Computed values

Ba2PdS in Imma / PET-OMat-S (machine-learned potential) / G_VRH 17.54 GPa / VRH Young's modulus 44.68 GPa / highest zone-center phonon frequency of the computed cell 182.9 cm-1 / ΔE vs. R-3m order -1.496 meV atom⁻¹ / Poisson's ratio (Hill) 0.274 / polycrystalline P-wave velocity 3.368 km s⁻¹
ZrSn3S8 in P3m1 / r²SCAN+D3(BJ) (remark: doubtful) / harmonic mean of the directional hole effective masses 0.430 m0
Ag3BrI2 in Imm2 / PBEsol (remark: without LO-TO splitting) / highest Γ-point phonon frequency 136 cm-1
SrTaNO2 in Ima2, -4.5% biaxial strain in the (001) plane, other dimensions held / HSE06 / calculated Eg (direct) 2.009 eV / elastic strain energy 96.73 meV atom⁻¹ / mean in-plane stress σ∥ (positive = tensile) -28.88 GPa [expt.: unstrained SrTaNO2 (tetragonal perovskite, I4/mcm): band gap 2.1 eV (powder, diffuse reflectance)]
DyCuPb in F-43m / PBEsol+U / net magnetic moment μ 1.64 μB/atom
SnGeC4 in P-3m1 / MS1 / calculated band-gap energy 0.00 eV
BaMgPH in P4/nmm, on the lattice of BaMgAsH / TASK / calculated band-gap energy 2.65 eV
Cu3Co4Ru in Cm, on the lattice of Rh3Co4Ru / r2SCAN / net magnetic moment μ 1.10 μB/atom
RbTlAg2Te2 in Pnnm, P2/m order with 75% unlike pairs / HSE06 (remark: doubtful: a label or description may not fit the structure that was computed) / calculated band-gap energy 1.27 eV
C2H6Mg in P21/c, on the lattice of C2H6Zn / rVV10 / calculated band-gap energy 2.56 eV
manganese(II) oxide in R-3m / PBEsol+U / net magnetic moment μ 0.00 μB/atom
C2HgN2Se2 in C2/m, at 1 GPa / GLLB-SC / calculated Eg (direct) 3.213 eV
CrV3P4 in Pm / PBEsol / average distance from the V site to its 6 nearest neighbors 2.400 Å
titanium monoselenide in Pnma, +1.6% uniaxial strain along [001] / r2SCAN / volume per atom 17.7 Å³ per atom [expt.: unstrained TiSe (Pnma): volume 17.56 Å³/atom (diffraction)]
AlB4Sb3As2 in R3m / PBEsol / volume per atom 17.7 Å³ per atom
YCr2AlO6 in R3, R3 order with 50% unlike pairs / PET-OMat-S+D3(BJ) (machine-learned potential) (remark: not the ground state) / volume per atom 10.5 Å³ per atom
orthorhombic perovskite yttrium scandate, -2% uniaxial strain along [001] / PBEsol / optical absorption threshold at 10 per micron 4.861 eV / reflectance (589 nm) 15.16 % / n at 589 nm 2.275 / extinction coefficient at 589 nm 0.000 / n at 193 nm 2.553 / extinction coefficient at 193 nm 1.255
CaAsO3 in R-3 / HLE17 / optical absorption threshold at 10 per micron 2.327 eV / reflectance (589 nm) 23.75 % / n at 589 nm 2.901 / extinction coefficient at 589 nm 0.040 / n at 193 nm 2.299 / extinction coefficient at 193 nm 0.968
C4H9PO4Se in Pc / r²SCAN+D3(BJ) / E_form -0.48 eV/atom
Sr2Ca3Ir2 in C2/m / PET-OMat-S (machine-learned potential) / volume per atom 29.7 Å³ per atom
LaNi3PtGa6 in Amm2 / HSE06 / density of electronic states g(E) within roughly 0.4 eV on either side of the Fermi level 0.320 states/eV per atom
rutile magnesium fluoride, -1% biaxial strain in the (001) plane / CHGNet 0.3.0 (machine-learned potential) / elastic strain energy 1.070 meV atom⁻¹ / mean in-plane stress σ∥ (positive = tensile) -1.581 GPa
C22H12S2 in P21, at 4 GPa / rVV10 / calculated Eg (direct) 1.235 eV
Ni8CuAu3 in P-6m2 / PET-OMat-S (machine-learned potential) (remark: without LO-TO splitting) / highest Γ-point phonon frequency 253 cm-1
SnCdZn2O4 in P3m1 / MACE-MPA-0 (machine-learned potential) / volume per atom 14.8 Å³ per atom
GaAl2C in R-3m / PBEsol / density of electronic states g(E) within roughly 0.2 eV on either side of the Fermi level 0.125 states/eV per atom
Cs3TeO3F3 in R3 / GAM / E_form -1.93 eV/atom
HfZrTi2O8 in Cm, -0.8% biaxial strain in the (001) plane / PBEsol / volume per atom 12.6 Å³ per atom
Cd6Hg2Se5Te3 in P3m1 / Stillinger-Weber (force field) (remark: without LO-TO splitting) / highest Γ-point phonon frequency 247 cm-1
GaVSe4 in Pnc2 / PBEsol (remark: doubtful: the average over energy may be far from the value at the Fermi level itself, and can even change the other way) / density of electronic states g(E) within roughly 0.4 eV on either side of the Fermi level 0.580 states/eV per atom
C4H8CuN2O4 in P21/c / r²SCAN+D3(BJ) / net magnetic moment μ 0.05 μB/atom
AuAgCu2In in R3m / OFR2 / volume per atom 16.1 Å³ per atom